Computed values

* (001)-oriented Na3PSe4 surface (P-421c), 11.2 Å slab: PBE calculated lowest direct bandgap 1.533 eV
* (010)-oriented GaIn2AsP2 surface (Cc), 12.3 Å slab: r2SCAN calculated lowest direct bandgap 1.457 eV
* rhombohedral BiI3 (R-3), free-standing 2D crystal, 1L nanosheet: HSE06 calculated lowest direct bandgap 3.532 eV [lab value: bulk BiI3 (R-3): smallest direct gap = 1.96 eV (single crystal, spectroscopic ellipsometry)]
* Zn2Cd2SeTe3 (R3m): r2SCAN+D3(BJ) calculated lowest direct bandgap 0.886 eV
* CdI2-type HfSe2, free-standing 2D crystal, 3-layer: HSE06 calculated lowest direct bandgap 2.176 eV [lab value: bulk HfSe2 (1T, P-3m1): smallest direct gap = 2.02 eV (reflectivity)]
* (100)-oriented rutile GeO2 surface, 6.7 Å slab: HSE06 calculated lowest direct bandgap 3.935 eV [lab value: bulk GeO2 (rutile, P42/mnm): band gap = 4.68 eV]
* (11-20)-oriented GeSi5 surface (P3m1), 5.9 Å film with H-terminated surfaces: HSE06@PBE calculated lowest direct bandgap 2.167 eV
* (100)-oriented AlGaN2 surface (Pmn21), 9.4 Å slab: PBE+D3 calculated lowest direct bandgap 2.493 eV
* hexagonal La2O2S (P-3m1), (10-11) surface, 9.3 Å film: LDA calculated lowest direct bandgap 3.011 eV
* In4NP3 (R3m), (11-20) surface, 6.1 Å film: r2SCAN calculated lowest direct bandgap 0.950 eV
* paraguanajuatite (Bi2Se3): HSE03 calculated lowest direct bandgap 0.461 eV [lab value: band gap = 0.28 eV (tetradymite type)]
* (0001)-oriented corundum-type Ga2O3 surface, 11.2 Å slab: HSE06@PBE calculated lowest direct bandgap 4.586 eV [lab value: bulk Ga2O3 (corundum, R-3c): smallest direct gap = 5.32 eV]
* Bi2Te3 (R-3m), free-standing 2D crystal, 1L nanosheet: WC calculated lowest direct bandgap 1.253 eV [lab value: bulk Bi2Te3 (R-3m): smallest direct gap = 0.18 eV]
* Bi3SbSeTe5 (Pm), sheet, 2 layers: PBE+D3(BJ) calculated lowest direct bandgap 0.537 eV
* Al2MgH8 (P-3m1), free-standing 2D crystal, 2-layer: HSE06 calculated lowest direct bandgap 6.166 eV
* (001)-oriented CdSb surface (Pbca), 13.1 Å slab: r2SCAN calculated lowest direct bandgap 0.731 eV